crystal  symmetry  system  theory  remark  highest-frequency Γ mode without LO–TO splitting [1/cm]  lab value
Rh2YGeAs  I4mm  -  DFT-r2SCAN  without LO-TO splitting  275  -
InSc4N2S  P-6m2  -  PET-MAD-S 1.6 (machine-learned potential)  without LO-TO splitting  446  -
L12 PtFe3  Pm-3m  +3% biaxial strain parallel to (111), zero out-of-plane strain  MEAM (force field)  without LO-TO splitting  200  -
sulphur dioxide  P1  at 2 GPa  r²SCAN+D3(BJ)  without LO-TO splitting  1306  SO2 (Aea2) at ambient pressure: highest zone-centre phonon = 1322 cm⁻¹ (infrared absorption)
NbVO5  P4/nmm  -  r²SCAN+D3(BJ)  without LO-TO splitting  976  -
SnLu2CaO6  R3  -  r²SCAN+D3(BJ)  without LO-TO splitting  624  -
Ge2Sn3  R3m  -  PET-MAD-S 1.6 (machine-learned potential)  without LO-TO splitting  226  -
In3Ag2  P-3m1  -  MACE-MPA-0 (machine-learned potential)  without LO-TO splitting  129  -
Ga3In2P2Sb3  R3m  -  DFT-r2SCAN  without LO-TO splitting  344  -
zinc sulphide  R3m  (0001) biaxial strain, ε = +1.5%  DFT-PBEsol  without LO-TO splitting  332  unstrained ZnS (F-43m): highest zone-centre phonon = 277 cm⁻¹ (Raman scattering at room temperature)
Rh2Ga2Ge  P-3m1  -  DFT-PBEsol  without LO-TO splitting  235  -
epsilon-SnCu3  Pmmn  (001) biaxial strain, ε = -0.8%  SevenNet-l3i5 (machine-learned potential)  without LO-TO splitting  216  -
CuCo2VTa2  C2/m  -  DFT-PBEsol  without LO-TO splitting  374  -
Be2SeTe  I-42d  -  r²SCAN+D3(BJ)  without LO-TO splitting  579  -
MgZnHfTiN4  P2/m  +1.2% biaxial strain in the (001) plane  DFT-r2SCAN  without LO-TO splitting  690  -
MgBaSF2  P4mm  -  PET-MAD-S 1.6 (machine-learned potential)  without LO-TO splitting  336  -
In2Al5P3As4  R3m  -4.5% uniaxial strain along [0001], other dimensions held  DFT-r2SCAN  without LO-TO splitting  484  -
SnBaK2I6  R3  -  DFT-r2SCAN  without LO-TO splitting  107  -
AlAg2  Cmmm  -  PET-MAD-S 1.6 (machine-learned potential)  without LO-TO splitting  235  -
Zr3Sb2  R-3m  -  MACE-MPA-0 (machine-learned potential)  without LO-TO splitting  166  -
W4S5Se3  Pm  -  r²SCAN+rVV10  without LO-TO splitting  441  -
half-Heusler YNiBi  F-43m  -  DFT-PBEsol  without LO-TO splitting  186  -
monoclinic zirconium dioxide  P21/c  -  DFT-PBEsol  without LO-TO splitting  738  highest zone-centre phonon = 757 cm⁻¹ (monoclinic, highest Raman-active mode, Raman spectroscopy)
AlGaB2N4  Amm2  -  PET-OMAD-S (machine-learned potential)  without LO-TO splitting  925  -
ZnRh2Ir  Cmmm  -  HSE12  without LO-TO splitting  247  -
InYSe3  P3m1  -  MACE-MPA-0+D3(BJ) (machine-learned potential)  without LO-TO splitting  247  -
TiSSe  Pmn21  -  r²SCAN+rVV10  without LO-TO splitting  371  -
SiGe3  R3m  (0001) biaxial strain, ε = +1.5%  Tersoff (force field)  without LO-TO splitting  428  -
LiScSn2O6  R3  +2.4% uniaxial strain along [0001], other dimensions held  DFT-PBEsol  without LO-TO splitting  652  -
Pt3Hf  Pm-3m  cell parameters taken from VPt3  BEEF-vdW  without LO-TO splitting  194  -
lead(IV) chloride  C2/c  at 3 GPa  r²SCAN+D3(BJ)  without LO-TO splitting  349  -
NbCo2Ti  Fm-3m  -  DFT-PBEsol  without LO-TO splitting  252  -